Formula & Symmetry & Case & Theory & Remark & Volume [Å3/atom] & experiment \\
\hline
MgCdZnHgTe₄ & No. 25 & - & r2SCAN & - & 33.1 & - \\
Y6Cu4AgAu & I4/mmm & - & MACE-MPA-0 (machine-learned potential) & - & 22.2 & - \\
PbSn₂ZnS₄ & No. 10 & - & r2SCAN & - & 23.1 & - \\
ZrTa₃C₄ & No. 12 & - & MACE-MPA-0 (machine-learned potential) & - & 11.6 & - \\
TiSn₃S₈ & No. 156 & - & SevenNet-l3i5+D3(BJ) (machine-learned potential) & - & 21.7 & - \\
NpIr₂Si₂ & No. 129 & +1.5% uniaxial strain parallel to [001] & MS-PBEl & not the ground state & 16.5 & - \\
RbRuF₆ & No. 166 & - & MS-B86bl & - & 19.5 & - \\
MoMnOsZn & No. 216 & - & PBEsol & - & 13.4 & - \\
MgZr₆Al & No. 65 & ordered P4/mmm structure & r2SCAN & - & 21.7 & - \\
MgPdAu₆ & No. 139 & biaxial ε∥ = -0.8%, (001) plane & PBEsol & - & 16.5 & - \\
Au3Cd & I4/mmm & +1% uniaxial strain along [110] & BEEF-vdW & - & 19.3 & unstrained Au3Cd (P4/mmm): volume 17.46 Å³/atom (diffraction) \\
Co₂Pt₂Ni₃ & No. 166 & - & r2SCAN & - & 12.3 & - \\
Sc₅GaTe₄ & No. 87 & P = 2 GPa & PBEsol & - & 23.1 & - \\
PdHgF₆ & No. 148 & - & SevenNet-l3i5+D3(BJ) (machine-learned potential) & - & 14.3 & - \\
wurtzite-stannite Cu₂ZnSiSe₄ & - & biaxial ε∥ = +2%, (010) plane & r2SCAN & - & 21.6 & - \\
Ir₂AgRh₃Ni₂Al₈ & No. 38 & - & PBEsol & - & 13.2 & - \\
TiNbCo₅Pt & No. 25 & - & r2SCAN & - & 12.1 & - \\
UCo2Ge2 & I4/mmm & - & PET-OMat-S (machine-learned potential) & - & 15.7 & volume 15.81 Å³/atom (diffraction) \\
MgCdZn₂O₄ & No. 119 & - & MACE-MPA-0 (machine-learned potential) & - & 11.0 & - \\
PuIn₃ & No. 221 & - & PBEsol & - & 23.8 & - \\
Al5NAs2Sb2 & R3m & - & MACE-MPA-0 (machine-learned potential) & - & 23.0 & - \\
Al₃GaSe₆ & No. 8 & - & r2SCAN & - & 27.9 & - \\
CoPdNi₆ & No. 187 & - & r2SCAN & - & 11.2 & - \\
C₆H₁₂N₂S₄ & No. 2 & P = 2 GPa & r2SCAN+D3(BJ) & - & 9.5 & - \\
Bi₆S₂Te₇ & No. 12 & biaxial ε∥ = -4.5%, (100) plane & PET-MAD-S 1.6+D3(BJ) (machine-learned potential) & - & 33.3 & - \\
ScAlO₃ & No. 148 & - & MACE-MPA-0 (machine-learned potential) & - & 9.9 & ScAlO3 (Pnma): volume 9.30 Å³/atom (293 K, diffraction) \\
Nb₃GaN & No. 63 & biaxial ε∥ = +0.8%, (001) plane & PBEsol & - & 14.4 & - \\
MnSO4 & Cmcm & - & PBEsol & - & 12.0 & volume 12.09 Å³/atom (diffraction) \\
PtCu₃Al₆ & No. 156 & - & PET-OMat-S (machine-learned potential) & - & 15.3 & - \\
Bi₂Sb₂Te₃S₃ & No. 6 & - & PET-MAD-S 1.6+D3(BJ) (machine-learned potential) & - & 29.6 & - \\
Sc₂Ti₂O₇ & No. 227 & P = 8 GPa & OFR2 & - & 10.2 & - \\
Ta3N5 & Cmcm & - & PBEsol & - & 12.7 & volume 12.82 Å³/atom (diffraction) \\